DFT results

- LiSr2RuO6 (Fm-3m), neutral Sr vacancy, 40-atom cell: r2SCAN meta-GGA N(E) within ~0.4 eV of EF 0.395 states/eV per atom
- Cu2NiRh (R-3m): PBEsol+DMFT calculated band-gap energy 0.00 eV
- CuPt2Mo(110) surface (P4/mmm), 5.8 Å film: r2SCAN meta-GGA N(E) within ~0.2 eV of EF 0.605 states/eV per atom
- CaCu2Sb2O4Se2 (C2/m), Ge substituting for Sb, 1 in 8: optB88-vdW N(E) within ~0.4 eV of EF 0.315 states/eV per atom
- LaOBr (lanthanum oxybromide) (P4/nmm), (101) face, 14.3 Å film: MS-PBEl calculated band-gap energy 3.52 eV [lab value: bulk LaOBr (P4/nmm): band gap 5.35 eV (powder, diffuse reflectance)]
- CoLaSrH6 (F-43m), neutral V_{Co}, 36-atom cell, from the pure elements: r2SCAN meta-GGA (remark: doubtful) ΔEf 1.48 eV
- Sn2Pb3S2Se3 (R3m), Te_{S} (next to 6 Pb), 1 in 8: r2SCAN meta-GGA substitutional energy 0.60 eV
- Ni3GeSi2(001) surface (P2_1/m), 7.9 Å film: SevenNet-0 (machine-learned potential) surface formation energy 1.20 J/m²
- Ca2MnBr6 (C2/m), sheet, 1 layer: rVV10 enthalpy of formation -1.82 eV atom⁻¹
- BiSc2SbTe6 (Cm), 2D form, 2 layers: TASK calculated band-gap energy 1.17 eV
- ordered In0.5Al0.5Sb (R3m), Ge_{Al}, 1 in 7: r2SCAN meta-GGA substitutional energy 1.38 eV
- rhombohedral europium oxyfluoride(0001) surface, 12.8 Å film: HSE06 hybrid DFT maximum site-projected spin moment 5.917 μB
- Al2Ag2La(100) surface (I4/mmm), 4.5 Å film: HSE06 hybrid DFT N(E) within ~0.2 eV of EF 0.677 states/eV per atom
- La2SrO4 (Fd-3m), P_{O}, 1 in 16: DFT (PBEsol) (remark: doubtful: two programs disagree under PBEsol) maximum site-projected spin moment 0.552 μB
- Ti5Pt (P2/m): PET-OMAD-S (machine-learned potential) cell volume per atom 15.9 Å³/atom
- Rh3HfGe2(10-10) surface (P6_3/mmc), 3.7 Å film: DFT (PBEsol) calculated band-gap energy 0.00 eV